Simulation summary

PBEsol run on Ag3Au3Sb2 [R3m] finished: volume = 19.0 A^3/atom
HSEsol run on ScTeCl, 2D form, +2% uniaxial strain along the shortest lattice vector finished: calculated direct gap Eg,dir = 2.973 eV
r²SCAN run on CdGa2S4 [Fd-3m], under uniaxial strain of -1.2% in the [001] direction finished: volume = 20.2 A^3/atom; vs observed: unstrained CdGa2S4 (I-4): volume 22.37 Å³/atom (diffraction)
rev-vdW-DF2 run on Ta3Nb3C2N4 [Cm], +2% (001) biaxial strain finished: electronic density of states near the Fermi level (within about 0.4 eV) = 0.341 states/eV per atom
LDA run on WTi3O8 [Cm], -0.8% biaxial strain in the (001) plane finished: volume = 10.9 A^3/atom
vdW-DF-cx run on Pt3TeSe5 [P3m1], +4.5% (0001) biaxial strain finished: calculated E_gap = 0.00 eV
PET-OMat-S (machine-learned potential) run on NaAgAl2S4 [C2/m], at 1 gigapascals finished: volume = 17.8 A^3/atom
PBEsol run on PtAg6CuAl8 [Pmmm] finished: electronic density of states near the Fermi level (within about 0.4 eV) = 0.338 states/eV per atom
PBEsol run on Cd2Zn6S7Se [P3m1] finished: volume = 20.8 A^3/atom
PBE+D3(BJ) run on InGa3Se2S2 [P3m1], +3% (0001) biaxial strain finished: volume = 25.3 A^3/atom
PET-OMAD-S (machine-learned potential) run on wurtzite SiGe [P63mc] finished: Voigt–Reuss–Hill shear modulus = 47.14 GPa, Young's modulus (Voigt–Reuss–Hill average) = 117.4 GPa, c11 = 143.6 GPa, c12 = 50.17 GPa, c13 = 34.61 GPa, c33 = 166.8 GPa
PBEsol run on PtSSe, 2D form finished: calculated E_gap = 1.51 eV
LDA run on SiO2 [P3121], +2.4% biaxial strain in the (0001) plane finished: out-of-plane strain ε⊥ for the (0001) orientation = -0.430 %
revTPSS run on KCrAs2O7 [C2] finished: net magnetization = 0.27 Bohr magnetons per atom
RPBE run on Al2SeS, sheet finished: ionization energy = 5.95 eV
MACE-MPA-0 (machine-learned potential) run on SrNb2O6 [P4/mmm] finished: volume = 14.3 A^3/atom; vs observed: SrNb2O6 (P21/c): volume 13.18 Å³/atom (diffraction)